Calculated properties

alpha-titanium in P63/mmc, biaxial ε_∥ = +0.5%, (0001) plane by DFT (PBE) -> out-of-plane strain normal to (0001) -0.433 %
NbMo3C2N2 in Pmm2 by PET-MAD-S 1.6 (machine-learned potential) -> wavenumber of the lowest-lying optical phonon at the Brillouin zone centre (negative if imaginary) 179.4 cm⁻¹
beta-molybdenum digermanide, at 3 GPa by PW91 -> electronic DOS in a window of about ±0.2 eV centered on the Fermi energy 0.245 states/eV per atom, mean carrier speed at the Fermi energy 3.876 10⁵ m/s
AgPbF6 in P-1 by SevenNet-l3i5 (machine-learned potential) -> cell volume per atom 18.8 Å3/atom
WMoS4 in P-6m2, at the lattice parameters of WMoSe4 by rVV10 -> calculated VBM–CBM gap 0.29 eV [measured: unstrained WMoS4 (alloy, P63/mmc): band gap 1.4 eV (photoluminescence at ambient conditions)]
inverse perovskite Ba3PbO by vdW-DF-cx -> bulk elastic modulus 41 GPa
β-cadmium diphosphide in P43212 by DFT (PBE) -> E_f -0.16 eV atom⁻¹
CuIn2SnO6 in P-6m2, ε_biax = +1% in the (0001) plane, all other strains zero by r2SCAN meta-GGA -> net spin moment 0.12 μB/atom
AgTe3 in Im-3m by revPBE+D3(BJ) (remark: doubtful: it includes the strain energy of another functional's geometry) -> E_f 0.00 eV atom⁻¹
CsMnP in P4/nmm, ferromagnetic by DFT (PBEsol) -> net spin moment 0.55 μB/atom
Co5Cu3 in Fmm2, ε_biax = -1.5% in the (010) plane, all other strains zero by SevenNet-0 (machine-learned potential) -> E(ε) − E(0) 5.713 meV atom⁻¹, mean in-plane stress σ_∥ (positive = tensile) -5.603 GPa
stannite-type CZTSe, ε_[001] = -2%, uniaxial by DFT (PBEsol) -> length of lattice vector a 5.711 Å, lattice parameter c 11.10 Å, density 5.751 g/cm3, avg. NN distance r_NN 2.418 Å, shortest Se–neighbor distance in the first coordination shell 2.384 Å, maximum first-shell bond length around selenium 2.589 Å [measured: unstrained Cu2ZnSnSe4 (stannite, I-42m): a = 5.681, c = 11.34 Å (300 K), density 5.67 g/cm³ (298 K)]
Al4MgZnO8 in F-43m, biaxial ε_∥ = -2%, (111) plane by DFT (PBE) -> cell volume per atom 9.5 Å3/atom
CdI2-type hafnium disulfide by PBE+D3(BJ) -> wavenumber of the lowest-lying optical phonon at the Brillouin zone centre (negative if imaginary) 150.7 cm⁻¹, relative permittivity ε_r (electronic contribution, averaged over directions) 9.042, static refractive index n(0) averaged over directions 3.007 [measured: electronic permittivity 6.2 (in the basal plane, infrared reflectivity), refractive index 2.49]
CsKAgBiBr6 in F-43m, biaxial ε_∥ = +0.75%, (110) plane by DFT (PBEsol) -> reciprocal of the direction-averaged inverse hole effective mass 0.341 mₑ, E(ε) − E(0) 0.386 meV atom⁻¹, mean in-plane stress σ_∥ (positive = tensile) 0.260 GPa
AuInSn in Amm2, ε_[001] = +1%, uniaxial by r2SCAN meta-GGA -> cell volume per atom 24.5 Å3/atom
Sr2HfSnO6 in Fm-3m by DFT (PBE) -> cell volume per atom 14.1 Å3/atom
Co3Ag in Pmmm, ε_biax = +3% in the (001) plane, all other strains zero by PET-OMat-S (machine-learned potential) -> E(ε) − E(0) 23.86 meV atom⁻¹, mean in-plane stress σ_∥ (positive = tensile) 9.373 GPa
aluminum tantalate (AlTaO4) in Cmc21, at 5 GPa by MACE-MPA-0 (machine-learned potential) -> cell volume per atom 11.8 Å3/atom [measured: AlTaO4 (C2/m) at ambient pressure: volume 11.73 Å³/atom (diffraction)]
B2Te5 in I4/m by PET-OMAD-S (machine-learned potential) -> elastic constant C44 19.65 GPa, Poisson's ratio (Voigt–Reuss–Hill average) 0.147, isotropic aggregate V_P 3.292 km s⁻¹, polycrystalline shear wave velocity 2.117 km s⁻¹, Debye temperature from elastic constants 235.3 K
ferroelectric lithium niobate, ε_[0001] = -1.2%, uniaxial by DFT (PBE) -> length of lattice vector a 5.201 Å, lattice parameter c 13.83 Å, density 4.545 g/cm3, avg. NN distance r_NN 1.925 Å, shortest Li–neighbor distance in the first coordination shell 2.079 Å, maximum first-shell bond length around lithium 2.263 Å [measured: unstrained LiNbO3 (ferroelectric R3c): a = 5.146, c = 13.859 Å (single crystal, hexagonal setting, single-crystal XRD); unstrained LiNbO3 (trigonal, R3c): density 4.64 g/cm³ (X-ray density)]
rhombohedral KNbO3 in R3m by DFT-LDA -> E_f -3.01 eV atom⁻¹ [measured: KNbO3 (orthorhombic perovskite, Amm2): formation enthalpy -1336 kJ/mol (powder, 298 K, oxide melt solution calorimetry with thermochemical cycle)]
TiSiC2 in Cm, at 6 GPa by DFT (PBE) -> cell volume per atom 11.5 Å3/atom
LiCd5O3F5 in R3m, biaxial ε_∥ = -1%, (0001) plane by DFT (PBEsol) (remark: doubtful) -> reciprocal of the direction-averaged inverse hole effective mass 1.743 mₑ
RbCrS2O6 in P63mc by PBE+U -> maximum atom-resolved spin moment 2.960 Bohr magnetons
Pb5Sn2S5Se2 in R3m by PET-OMAD-S (machine-learned potential) -> bulk elastic modulus 53 GPa
lutetium arsenate (LuAsO4) in I41/amd by DFT (PBEsol) -> calculated VBM–CBM gap 3.66 eV
In2Ga2Se3Te, sheet, +1.5% biaxial strain in its plane by DFT (PBE) (remark: doubtful) -> E_vac − E_VBM 5.39 eV
WReO6 in Fm-3m by DFT (PBEsol) -> cell volume per atom 13.6 Å3/atom
RuCoAl2 in P4/mmm by MACE-MPA-0 (machine-learned potential) -> elastic constant C44 117.3 GPa, Poisson's ratio (Voigt–Reuss–Hill average) 0.240, isotropic aggregate V_P 6.954 km s⁻¹, polycrystalline shear wave velocity 4.067 km s⁻¹, Debye temperature from elastic constants 576.1 K
HfZr3C2N2 in Pmm2 by PET-OMat-S (machine-learned potential) (remark: without LO-TO splitting) -> ω_max(Γ) 582 cm⁻¹
ZrHfCu2 in Pmma by DFT (PBE) -> cell volume per atom 17.4 Å3/atom